DFT results

Task: estimate the PET-MAD-S 1.6 (machine-learned potential) result for hexagonal Hf$_5$ZrN$_6$ (P$\bar{6}$m2) (-1% (0001) biaxial strain).
Answer: volume 11 Å3/atom

Task: estimate the r2SCAN meta-GGA result for palmierite-type Ba3Nb2O8 (R-3m) (+4.5% uniaxial strain along [1-100]).
Answer: volume 18 Å3/atom
In experiments on unstrained Ba3Nb2O8 (R-3m), the volume is 17.29 Å³/atom (diffraction).